Cs₄Ca₄AsPSb₂ (Aem2) by B3LYP (remark: doubtful: it includes the strain energy of another functional's geometry) → energy relative to the ordered I4mm structure -8.292 meV atom⁻¹
KIrF6 (R-3m) by DFT (PBEsol) → E_f -1.91 eV/atom
WMo₃S₂Se₆ (P3m1) by DFT-LDA (remark: doubtful: it includes the strain energy of another functional's geometry) → E_f -0.78 eV/atom
intermetallic Hf₂OsIn (P4/mmm) by PET-OMat-S (machine-learned potential) → E_f -0.39 eV/atom
Al7NSb6 (I-4m2) by MACE-MPA-0 (machine-learned potential) → mean atomic volume 26.1 Å3/atom
Y3ZrO (Pm-3m) by LAK → mean atomic volume 23.9 Å3/atom
palmierite-type Sr₃V₂O₈, (0001) plane strained biaxially by +1.5% by HSE06 hybrid DFT → mean atomic volume 14.5 Å3/atom [experiment: unstrained Sr3V2O8 (R-3m): volume = 14.10 Å³/atom (diffraction)]
ordered SrSn₀.₇₅Si₀.₂₅ (Pmm2) by PET-MAD-S 1.6 (machine-learned potential) → mean atomic volume 33.1 Å3/atom
FeBi6O12 (R-3) by r2SCAN meta-GGA → E_f -1.21 eV/atom
alpha-NbO₂, under +1.2% shear between [001] and [110] by MACE-MPA-0 (machine-learned potential) (remark: without LO-TO splitting) → ω_max(Γ) 626 cm⁻¹
CuBi2O6 (C2) by DFT-LDA (remark: doubtful: it includes the strain energy of another functional's geometry) → E_f -0.83 eV/atom
Mg₆MnAs₂ (magnesium manganese arsenide) (P6̄2m) by HSE12s → DOS within ~0.2 eV of E_F 0.224 states/eV per atom, electron spin polarization in an energy window around E_F -76.73 %, maximum local spin moment 4.434 Bohr magnetons
ScBi₃Sb₂Te₉ (P3m1), uniaxial strain ε = +0.5% along [112̄0] by r²SCAN+D3(BJ) → total energy per atom referenced to zero strain 0.137 meV atom⁻¹, applied uniaxial stress (σ > 0 for tension) 0.275 GPa
CsCl-type InSe by DFT (PBEsol) → DOS within ~0.2 eV of E_F 0.405 states/eV per atom, average v_F 7.694 10⁵ m/s
Bi₂S₂Te (I4/mmm) by SCAN+rVV10 → DOS within ~0.2 eV of E_F 0.338 states/eV per atom
WOS (P4/nmm) by r2SCAN meta-GGA → C33 39.43 GPa, C44 2.13 GPa, ν_H 0.345
YAl₂GaN₄ (yttrium aluminum gallium nitride) (Cmmm), using the ScAl₂GaN₄ cell parameters by DD-r²SCANH → computed smallest valence-to-conduction band gap at the same k-point 3.858 eV
intermetallic NbIr (Pmma) by rVV10 → E_f -0.51 eV/atom
Ti₃GaC (titanium gallium carbide) (Pm3̄m), (001) plane strained biaxially by +1.5% by DFT-LDA → DOS within ~0.2 eV of E_F 0.670 states/eV per atom
AgCu₂PTe₄ (Fmm2) by r2SCAN meta-GGA (remark: doubtful: the gap is so narrow that the bands may be crossed or inverted) → computed band gap 0.04 eV
La₂TiZnSb₂O₂ (P4̄m2) by DFT (PBEsol) → mean atomic volume 20.7 Å3/atom
SrZnSn2 (Cmcm) by AM05 → computed band gap 0.00 eV
intermetallic Mg₇Bi₂ (P3̄1m) by r2SCAN meta-GGA (remark: doubtful) → DOS within ~0.2 eV of E_F 0.399 states/eV per atom
CoNb2O6 (P42/mnm) by r²SCAN+rVV10 (remark: doubtful) → harmonic mean of the directional hole effective masses 3.417 m_e